At the PBE+D3(BJ) level, ordered Hf0.5Zr0.5Cl4 (P-1) shows an E_form of -1.93 eV atom⁻¹.

At the r2SCAN+rVV10 level, SnPbGe2Se4 (Pm) shows an E_form of -0.38 eV atom⁻¹.

At the PET-OMAD-S (machine-learned potential) level, V2TaAsS6 (Cm) (remark: doubtful: it includes the strain energy of another functional's geometry) shows an E_form of -0.78 eV atom⁻¹.

According to GGA-PBEsol, BaSrHfZrO6 (I-4) (remark: doubtful: it includes the strain energy of another functional's geometry) has an E_form of -3.44 eV atom⁻¹.

At the MACE-MPA-0 (machine-learned potential) level, BaSrTiPbO6 (Cm) shows an E_form of -2.53 eV atom⁻¹.

At the GGA-PBE level, YSc2N3 (P4/mmm) (remark: doubtful: it includes the strain energy of another functional's geometry) shows an E_form of -1.78 eV atom⁻¹.

According to r2SCAN meta-GGA, ordered Hf0.75Zr0.25Al3 (Amm2) has an E_form of -0.46 eV atom⁻¹.

At the GGA-PBE level, Na3AgTa2Sb2O12 (R3) shows an E_form of -1.95 eV atom⁻¹.

According to DFT-LDA, LaGa6 (P4/nbm) (remark: doubtful: it includes the strain energy of another functional's geometry) has an E_form of -0.40 eV atom⁻¹.

According to DFT-LDA, BaSrTiSnO6 (Pmmm) (remark: doubtful: it includes the strain energy of another functional's geometry) has an E_form of -3.06 eV atom⁻¹.

According to r2SCAN meta-GGA, CoCu (P-6m2) (remark: doubtful: it includes the strain energy of another functional's geometry) has an E_form of 0.12 eV atom⁻¹.

According to LAK, Ti2Zn3Rh3 (Fmmm) (remark: doubtful: it includes the strain energy of another functional's geometry) has an E_form of -0.51 eV atom⁻¹.

According to SevenNet-0 (machine-learned potential), Sn2PbHgSeTe3 (Amm2) has an E_form of -0.30 eV atom⁻¹.

According to MACE-MPA-0 (machine-learned potential), a sheet of WMo3S8 (Cm) (1 layer) (remark: doubtful: it includes the strain energy of another functional's geometry) has an E_form of -0.85 eV atom⁻¹.

At the PET-OMat-S (machine-learned potential) level, Ga3AsP2 (Cc) shows an E_form of -0.39 eV atom⁻¹.

At the PBE+D3(BJ) level, 2H-tantalum disulfide shows an E_form of -1.19 eV atom⁻¹. In experiments on it, the formation enthalpy is -354 kJ/mol (powder, Kubaschewski's thermochemical tables).